Compound & Space group & System & Functional & Remark & IP [eV] & measured \\
\hline
BaGdO3 & R-3c & (10-10) surface, 7.1 Å film & HSE06 & - & 5.29 & - \\
SnCu$_{2}$S$_{3}$(1 1 0) surface & #36 & 11.4 Å film & r2SCAN & - & 5.18 & SnCu2S3 (Cc): ionisation energy = 5.18 eV (powder, photoemission yield spectroscopy) \\
Ca2CoTeO6 & P21/c & (010) surface, 11.2 Å film & r2SCAN+rVV10 & - & 5.54 & - \\
SnLiS$_{2}$(10$\bar{1}$0) surface & #166 & 4.3 Å film & LDA & doubtful: a label or description may not fit the structure that was computed & 5.77 & - \\
BaAu$_{2}$GeTe$_{4}$ & I222, orthorhombic & (010) face, 11.9 Å film & PBEsol & - & 4.92 & - \\
stibnite Sb$_{2}$S$_{3}$ & - & 2D slab, 2 layers & LDA & - & 5.40 & - \\
Cd3Zn2SeTe4 & I-4m2 & (100) surface, 8.8 Å film & BEEF-vdW & - & 5.45 & - \\
Cd4ZnSSe4 & R3m & (11-20) surface, 8.4 Å film & r2SCAN & - & 6.04 & - \\
VOF3 & - & neutral O vacancy in a sheet, 40-atom cell & r2SCAN & doubtful & 7.07 & - \\
VZn$_{2}$O$_{4}$(1 0 0) surface & #12 & 15.2 Å film & r2SCAN & - & 5.06 & - \\
BaSO$_{4}$(0 0 1) surface & #62 & 7.1 Å film & PBEsol & - & 6.80 & - \\
Sc$_{4}$YN$_{5}$(1 0 0) surface & #87 & 10.8 Å film & r2SCAN & - & 3.63 & - \\
CdMg$_{5}$S$_{6}$(0 1 0) surface & #12 & 5.5 Å film & r2SCAN+rVV10+SOC & - & 4.59 & - \\
PtSe$_{2}$ & #166 & 2D slab, 3 layers & r2SCAN+rVV10 & - & 5.26 & - \\
In3N2P & Imm2 & (100) surface, 3.7 Å film & HISS & - & 6.21 & - \\
TcKRb$_{2}$O$_{4}$(1 0 0) surface & #82 & 15.8 Å film & HSE06 & - & 3.71 & - \\
HgSnSe$_{2}$ & #160 & 2D slab, 1 layer & rev-vdW-DF2 & doubtful & 5.07 & - \\
In$_{2}$Te(1 1 0) surface & #12 & 8.2 Å film & HSE06 & - & 4.57 & - \\
BiSc$_{2}$SbO$_{8}$(0 1 0) surface & #65 & 10.4 Å film & HSE06 & - & 8.41 & - \\
WSTe & - & 2D slab & r2SCAN+rVV10 & - & 5.15 & - \\
ScRbTe$_{2}$(11$\bar{2}$0) surface & #194 & 4.3 Å film & HISS+SOC & - & 5.47 & - \\
InGa3PAs3 & P1 & (010) surface, 8.1 Å film & HSEsol & - & 5.50 & - \\
Sn$_{2}$Pb$_{3}$SeTe$_{4}$(1 1 0) surface & #139 & 12.6 Å film & PBEsol & - & 4.16 & - \\
TlCl(0 0 1) surface & #225 & 12.7 Å film & sX-LDA & - & 6.07 & - \\